{"compound": "rock-salt BaTe", "space_group": "Fm-3m", "system": "biaxially strained by +2% in the (110) plane", "method": "LDA", "remark": "doubtful", "electron band mass [m_e]": 0.34}
{"compound": "NaAlSi", "space_group": "P4/nmm", "method": "LDA", "V/N [Å^3/atom]": 19.8, "observed": "volume = 21.03 Å³/atom (diffraction)"}
{"compound": "rock-salt TaC", "space_group": "Fm-3m", "system": "under 12 GPa", "method": "PBEsol", "remark": "without LO-TO splitting", "highest phonon wavenumber at q = 0 (without LO–TO splitting) [1/cm]": 598}
{"compound": "hexagonal close-packed Y", "system": "biaxially strained by +1% in the (0001) plane", "method": "PBE", "DOS within ~0.2 eV of EF [states/eV per atom]": 1.909, "Fermi-surface average of vF [10⁵ m/s]": 2.684}
{"compound": "ordered Sn0.25Si0.75", "space_group": "P3m1", "system": "biaxially strained by -1% in the (0001) plane", "method": "PBEsol", "stiffness matrix element C44 [GPa]": 34.94, "strain energy [meV atom⁻¹]": 2.607, "average in-plane stress (tensile positive) [GPa]": -1.757, "ν (Hill average)": 0.285, "longitudinal wave velocity of the polycrystalline aggregate [km s⁻¹]": 5.971, "polycrystalline transverse sound velocity [km s⁻¹]": 3.273}
{"compound": "Ge5Si", "space_group": "P3m1", "method": "PBEsol", "lowest optical-branch frequency at the BZ center (negative for an imaginary mode) [1/cm]": 54.90, "lattice thermal conductivity (κxx + κyy + κzz)/3 at 300 K [W/m-K]": 38.06, "in-plane (⊥ c) lattice thermal conductivity at 300 K [W/m-K]": 42.20, "directionally averaged lattice thermal conductivity at 300 K without isotope scattering [W/m-K]": 43.10}
{"compound": "NaLiSe", "space_group": "F-43m", "method": "HSE06", "remark": "doubtful: it includes the strain energy of another functional's geometry", "mixing enthalpy with respect to Fm-3m Li2Se and Fm-3m Na2Se [meV atom⁻¹]": 64.28}
{"compound": "stishovite (SiO2)", "space_group": "P42/mnm", "system": "at 16 GPa", "method": "GW (G0W0@PBE)", "theoretical energy band gap [eV]": 8.85, "observed": "SiO2 (P42/mnm) at ambient pressure: optical gap = 8.75 eV (single crystal, 290 K, optical absorption threshold)"}
{"compound": "ordered Sc0.5In0.5N", "space_group": "P4/mmm", "method": "PBEsol", "bulk modulus B [GPa]": 194}
{"compound": "W2Ag", "space_group": "P-3m1", "method": "PET-OMat-S (machine-learned potential)", "lowest optical-branch frequency at the BZ center (negative for an imaginary mode) [1/cm]": 66.13}
{"compound": "LaRu2", "space_group": "P6/mmm", "method": "LDA (VWN)", "theoretical energy band gap [eV]": 0.00, "observed": "LaRu2 (Fd-3m): band gap = 0 eV (a metal, no gap)"}
{"compound": "TiNiSi", "space_group": "F-43m", "system": "-1.2% uniaxial strain along [001]", "method": "PBEsol", "remark": "doubtful", "direction-averaged hole mass mh (harmonic mean) [m_e]": 1.051}
{"compound": "diamond (C)", "system": "under 10 GPa", "method": "GW (G0W0@PBE)", "theoretical smallest direct gap [eV]": 7.449, "observed": "C (diamond, Fd-3m) at ambient pressure: smallest direct gap = 7.4 eV (300 K)"}
{"compound": "Li2ZrN2", "space_group": "P-3m1", "system": "biaxially strained by -0.8% in the (0001) plane", "method": "PBEsol", "out-of-plane strain normal to (0001) [%]": 0.463}
{"compound": "ordered Sc0.5Al0.5N", "space_group": "C2/m", "method": "LDA", "V/N [Å^3/atom]": 11.2}
{"compound": "B19 MoIr", "space_group": "Pmma", "method": "PBEsol", "DOS within ~0.2 eV of EF [states/eV per atom]": 0.673, "Fermi-surface average of vF [10⁵ m/s]": 5.725, "Hill shear modulus [GPa]": 194.0, "Hill Young's modulus EH [GPa]": 489.4, "ν (Hill average)": 0.262, "longitudinal wave velocity of the polycrystalline aggregate [km s⁻¹]": 6.042}
{"compound": "beta-Sn", "space_group": "I41/amd", "system": "(001) plane strained biaxially by +2.4%, remaining dimensions unchanged", "method": "PBEsol", "DOS within ~0.2 eV of EF [states/eV per atom]": 0.500, "Fermi-surface average of vF [10⁵ m/s]": 12.62, "ħω_p (directional average) [eV]": 8.952, "bare in-plane plasma frequency ωp,ab [eV]": 9.240, "c-axis unscreened plasma energy [eV]": 8.346, "direction-averaged resistivity scaling figure of merit (ρ0λ) [10⁻¹⁶ Ω m²]": 8.391}
{"compound": "AgCuSb2", "space_group": "P-3m1", "method": "PET-OMat-S (machine-learned potential)", "bulk modulus B [GPa]": 62}
{"compound": "D022 TiAl3", "space_group": "I4/mmm", "method": "PET-OMat-S (machine-learned potential)", "stiffness matrix element C44 [GPa]": 86.16, "ν (Hill average)": 0.181, "longitudinal wave velocity of the polycrystalline aggregate [km s⁻¹]": 7.857, "polycrystalline transverse sound velocity [km s⁻¹]": 4.901, "θD from elastic constants [K]": 640.2, "observed": "C44 = 92 GPa (tetragonal, single crystal), Poisson's ratio = 0.196 (ultrasonic pulse echo), Debye temperature = 681 K (single crystal, 295 K, from elastic constants, ultrasonic velocities)"}
{"compound": "MgSc2C2", "space_group": "P-3m1", "method": "LDA (VWN)", "DOS within ~0.2 eV of EF [states/eV per atom]": 0.061}
{"compound": "ScCuS2", "space_group": "P3m1", "method": "PBEsol", "remark": "without LO-TO splitting", "highest phonon wavenumber at q = 0 (without LO–TO splitting) [1/cm]": 371}
{"compound": "Mg2SiO4", "space_group": "Fd-3m", "method": "PBEsol", "lowest optical-branch frequency at the BZ center (negative for an imaginary mode) [1/cm]": 201.9, "lattice thermal conductivity (κxx + κyy + κzz)/3 at 300 K [W/m-K]": 31.39, "directionally averaged lattice thermal conductivity at 300 K without isotope scattering [W/m-K]": 32.31, "observed": "Mg2SiO4 (forsterite, Pnma): thermal conductivity = 5.1 W/(m K) (average value)"}
{"compound": "hcp Sc", "space_group": "P63/mmc", "method": "optB88-vdW", "V/N [Å^3/atom]": 24.1, "observed": "volume = 25.00 Å³/atom (diffraction)"}
{"compound": "B3 BeS", "method": "PET-OMAD-S (machine-learned potential)", "V/N [Å^3/atom]": 14.2}